Calculated properties

With WC, we obtain for ordered Ta0.75Nb0.25RuSb in P-43m a computed energy gap of 0.5 eV. Calculations on ordered AlSb0.5P0.5 in P-4m2 with HSE06@PBE yield a computed energy gap of 1.2 eV. Calculations on half-Heusler HfNiSn in F-43m with GW (G0W0@PBE) yield a computed energy gap of 1.0 eV. In experiments on it, the band gap is 0.49 eV (roughly, above 200 K, from the activation of conduction, on a single crystal). With PBE+D3(BJ)+SOC, we obtain for antifluorite dirubidium selenide (+0.75% isotropic strain within the (001) plane) a computed energy gap of 1.7 eV. Calculations on ordered CsI0.75Br0.25 in Im-3m with HSE06@PBE yield a computed energy gap of 4.9 eV. Calculations on Al2InN3 in P-3m1 with HSEsol yield a computed energy gap of 3.8 eV. Calculations on KYS2 in R-3m with revPBE yield a computed energy gap of 2.5 eV. Measurements on KYS2 (R-3m) find a band gap of 4.01 eV (doped, band edge in photoluminescence excitation). Calculations on wurtzite boron nitride with GW (G0W0@PBE) yield a computed energy gap of 6.7 eV. As measured, BN (phase not stated) has a band gap of 6.4 eV (300 K, indirect). With LDA, we obtain for ordered GeS0.5Te0.5 in R3m (biaxially strained by +1% in the (0001) plane, cell otherwise fixed) a computed energy gap of 0.6 eV. Calculations on TiSiC2 in R3m with PBEsol yield a computed energy gap of 1.2 eV. With optB88-vdW, we obtain for Cu3NbS4 (copper niobium sulfide) in I-42m a computed energy gap of 0.4 eV. With PBE0@PBE, we obtain for α-lithium metaaluminate in R-3m a computed energy gap of 9.1 eV. Calculations on La2O2Te in I4/mmm (+4.5% biaxial strain in the (001) plane) with HSE06@PBE yield a computed energy gap of 2.9 eV. With r²SCAN, we obtain for CaYGeH in P-6m2 a computed energy gap of 0.0 eV. Calculations on AlBP2 in P-4m2 with PBEsol yield a computed energy gap of 0.5 eV. Calculations on half-Heusler VFeSb (external pressure of 6 GPa) with HSE06 yield a computed energy gap of 1.4 eV. Calculations on CaC2 in I4/mmm (at 5 GPa) with HSE06@PBE yield a computed energy gap of 2.1 eV. Calculations on zincite (zinc(II) oxide) (-1% isotropic strain within the (0001) plane) with mBJ yield a computed energy gap of 2.6 eV. In experiments on unstrained ZnO (wurtzite, P63mc), the band gap is 3.2 eV. Calculations on GeO2 (germanium oxide) in Cc with HSE06@PBE yield a computed energy gap of 5.5 eV. In experiments on GeO2 (rutile, P42/mnm), the band gap is 4.68 eV (10 K, optical absorption). With vdW-DF-C09, we obtain for C15 CaPd2 a computed energy gap of 0.0 eV. With HSE06@PBE, we obtain for Mg2GeO4 in Fd-3m (+0.75% biaxial strain in the (001) plane) a computed energy gap of 5.1 eV. Measurements on Mg2GeO4 (spinel, Fd-3m) find an optical gap of 5.1 eV (film, spectroscopic ellipsometry). Calculations on HfPtSi in F-43m (-1.5% isotropic strain within the (111) plane) with rSCAN yield a computed energy gap of 1.4 eV. With HSE06@PBE, we obtain for 3C-gallium(III) phosphide a computed energy gap of 2.2 eV. In the lab, GaP (F-43m) shows a band gap of 2.26 eV (approximate). With SCAN, we obtain for IrS2 (iridium(IV) sulfide) in P4_2/mnm a computed energy gap of 0.0 eV. Experiment gives IrS2 (orthorhombic, Pnma) an optical gap of 0.9 eV (polycrystal, p-type). With PBEsol, we obtain for ScAu4 in I4/m a computed energy gap of 0.0 eV. With LDA, we obtain for WNbAlC in P-6m2 a computed energy gap of 0.0 eV. Calculations on rock salt scandium monoantimonide in Fm-3m with PBEsol yield a computed energy gap of 0.0 eV. With HSEsol, we obtain for CuGaS2 (copper gallium disulfide) in R-3m a computed energy gap of 1.4 eV. Experiment gives CuGaS2 (I-42d) a band gap of 2.33 eV. With r²SCAN, we obtain for antiperovskite Ni3InN a computed energy gap of 0.0 eV. With PBEsol, we obtain for InGaN2 in R-3m (+2% uniaxial strain along [0001]) a computed energy gap of 0.4 eV. In the lab, In0.5Ga0.5N (alloy, wurtzite, P63mc) shows a band gap of 1.75 eV (film, 295 K, optical absorption). Calculations on AlN (aluminium nitride) in F-43m with WC yield a computed energy gap of 3.2 eV. As measured, it has a band gap of 5.34 eV (zincblende). Calculations on kotulskite (PdTe) in P63/mmc (-3.6% uniaxial strain along [0001]) with r²SCAN yield a computed energy gap of 0.0 eV. In experiments on unstrained PdTe (P63/mmc), the band gap is 0 eV (a metal, no gap).